Simulation summary

Compound & Symmetry & Case & expt. & Theory & Result \\
\hline
W3O6(BO3)2 & P2, no. 3 & - & - & DFT-r2SCAN & density 5.10 g/cm3; cohesive energy 6.48 eV per atom \\
GaPBr4Cl4 & P-4m2 & - & - & r²SCAN+D4 & net magnetic moment μ 0.00 μB per atom \\
TlWO2F3 & P21 & - & - & DFT-r2SCAN & net magnetic moment μ 0.00 μB per atom \\
fergusonite LuNbO4 & C2/c, no. 15 & - & - & DFT-r2SCAN & ion-clamped dielectric constant 4.62; lowest Γ-point optical vibrational wavenumber 114 cm-1; max. Gamma-point phonon frequency (incl. LO/TO splitting) 843 cm-1 \\
GeTe & R-3m, no. 166 & spin-unpolarized & GeTe (Fm-3m): volume 26.81 Å³/atom (diffraction) & r²SCAN+rVV10 & mean atomic volume 28.5 Å3/atom \\
Sc4AgC2I & R-3m, no. 166 & - & - & r²SCAN+rVV10 & net magnetic moment μ 0.10 μB per atom \\
Ca2AuN & Cmcm, no. 63 & - & - & r²SCAN+rVV10, for the best-conducting or the mean polarisation & lowest plasmon energy (best-conducting or mean polarization) 1.01 eV \\
MgIn2Te4 & I-42m, no. 121 & - & - & r²SCAN with spin-orbit coupling & r²SCAN-calculated overall uniaxial share of spin polarisation at the conduction band edge 50 %; valence-band-edge valley splitting calculated with r²SCAN 0.000 meV \\
ScCuCd(11-21) slab & P-62m, no. 189 & - & - & DFT-PBEsol & surface energy 1.29 J/m² \\
YbNiPF & P4/nmm & - & - & DFT-PBEsol & ρ_el-ph (T = 300 K, lowest-resistivity direction) 22.19 uOhm cm; resistivity anisotropy ρ_max/ρ_min 23.19; ρ_ph(77 K) from Ziman's resistivity formula 4.35 uOhm cm; temperature coefficient of resistivity (TCR) due to electron-phonon scattering at 300 K 0.38 % per K; Drude transport lifetime τ_tr at T = 300 K 14.1 fs; plasma frequency (PBEsol) 3.26 eV \\
MoSe2 & P-6m2, no. 187 & - & MoSe2 (2H, P63/mmc): density 6.9 g/cm³ & r²SCAN+D4 & density 6.11 g/cm3; energy above the convex hull of competing phases 23 meV/atom \\
Ag2HgI4 & Pmn21, no. 31 & - & - & a switching path (energies and Berry phases in r²SCAN) & intrinsic coercive electric field E_c 52.5 MV/cm \\
LiBiF4 & P21/c, no. 14 & - & - & DFT-r2SCAN & net magnetic moment μ 0.00 μB per atom \\
NbO2Br & Pnma, no. 62 & - & - & r²SCAN+rVV10 & conduction-band effective mass 0.74 m_0 \\
ZrTeSe & P-3m1, no. 164 & - & - & r²SCAN+rVV10 & formation energy per atom -1.30 eV per atom \\
CeTh2O4Se2 & I4/mmm, no. 139 & - & - & DFT-r2SCAN & density 8.80 g/cm3; energy above the convex hull of competing phases 50 meV/atom; cohesive energy 6.97 eV per atom \\